First-principles data

Q: What does GLLB-SC give for ZnMgSSe [Pmm2]?
A: The hole effective mass (harmonic mean over directions) is 0.509 mₑ.

Q: What does PBEsol give for CO2 [P63/mmc] (remark: doubtful)?
A: The hole effective mass (harmonic mean over directions) is 1.117 mₑ.

Q: What does PBE give for the magnesium mercury sulfide MgHg3S4 [Amm2] (remark: doubtful: the gap is so narrow that the bands may be inverted)?
A: The hole effective mass (harmonic mean over directions) is 0.107 mₑ.

Q: What does r2SCAN give for K2SbNbO6 [Pmm2] (biaxial ε∥ = -2%, (100) plane)?
A: The hole effective mass (harmonic mean over directions) is 1.241 mₑ.

Task: estimate the PBE result for a sheet of SnO2 (+1% uniaxial strain in its plane, at right angles to a shortest lattice vector) (remark: doubtful).
Answer: hole effective mass (harmonic mean over directions) 3.629 mₑ

Task: estimate the rSCAN result for Li2PtP2O7 [Imma] (remark: doubtful).
Answer: hole effective mass (harmonic mean over directions) 0.721 mₑ

Q: What does PBE give for the lutetium niobium oxide Lu3NbO7 [Cmcm]?
A: The hole effective mass (harmonic mean over directions) is 2.144 mₑ.

Task: estimate the optB88-vdW result for the magnesium cadmium oxide Mg2CdO3 [Immm] (biaxial ε∥ = -3%, (001) plane).
Answer: hole effective mass (harmonic mean over directions) 1.348 mₑ, strain energy 19.74 meV/atom and mean in-plane normal stress in the tension-positive convention -9.782 GPa

Q: What does PBE+D3(BJ) give for Mo2Se3Te [P3m1] (+1% uniaxial strain along [11-20], other dimensions held)?
A: The hole effective mass (harmonic mean over directions) is 1.097 mₑ, the strain energy is 0.985 meV/atom and the uniaxial stress (tension positive) is 1.653 GPa.

Q: What does PBE give for a sheet of CdSnBr6 (on the lattice of ZnSnBr6) (remark: doubtful)?
A: The hole effective mass (harmonic mean over directions) is 1.764 mₑ.

Task: estimate the PBE result for SbIn3O6 [R3].
Answer: hole effective mass (harmonic mean over directions) 1.869 mₑ

Task: estimate the PBEsol result for the thallium gallium aluminum phosphide TlGa3AlP5 [R3m].
Answer: hole effective mass (harmonic mean over directions) 0.215 mₑ

Q: What does PBE+D3(BJ) give for the lutetium gallium aluminum oxide LuGaAl2O6 [C2/m] (remark: doubtful)?
A: The hole effective mass (harmonic mean over directions) is 1.775 mₑ.

Q: What does rSCAN give for the yttrium tantalum oxide YTaO4 [P-4m2]?
A: The hole effective mass (harmonic mean over directions) is 1.293 mₑ.

Q: What does PBE give for the lead cadmium sulfide PbCdS2 [I4/mcm] (same cell size and shape as PbHgS2)?
A: The hole effective mass (harmonic mean over directions) is 0.352 mₑ.

Q: What does r²SCAN+rVV10 give for the zinc lead oxide Zn3Pb5O8 [P4mm]?
A: The hole effective mass (harmonic mean over directions) is 0.779 mₑ.

Q: What does r²SCAN+D3(BJ) give for CuC5N3H4S [P21] (+1% biaxial strain in the (001) plane) (remark: doubtful)?
A: The hole effective mass (harmonic mean over directions) is 2.178 mₑ.

When CaMg2Bi2 (P-3m1) is measured, the hole mass is 0.46 m_e (single crystal, density-of-states mass from room-temperature Seebeck and Hall data).
Q: What does PBEsol give for intermetallic CaMg2Bi2 [P-3m1]?
A: The hole effective mass (harmonic mean over directions) is 0.094 mₑ.

Q: What does GLLB-SC give for Pb6SSe2Te3 [P3m1]?
A: The hole effective mass (harmonic mean over directions) is 0.619 mₑ.

Q: What does vdW-DF-C09 give for K2TaNbO6 [P4mm] (+1% biaxial strain in the (001) plane) (remark: doubtful)?
A: The hole effective mass (harmonic mean over directions) is 1.417 mₑ.

Task: estimate the GLLB-SC result for KO3Br [R3m] (biaxial ε∥ = -2%, (0001) plane).
Answer: hole effective mass (harmonic mean over directions) 1.452 mₑ

Q: What does PBE give for GeSi4 [R3m] (biaxial ε∥ = -1.5%, (0001) plane)?
A: The hole effective mass (harmonic mean over directions) is 0.198 mₑ.

Task: estimate the r2SCAN result for a sheet of MoWSe3Te (-0.75% in-plane uniaxial strain perpendicular to the shortest lattice vector).
Answer: hole effective mass (harmonic mean over directions) 0.551 mₑ

Task: estimate the AM05 result for the scandium tantalum oxide ScTaO4 [I-4m2].
Answer: hole effective mass (harmonic mean over directions) 1.915 mₑ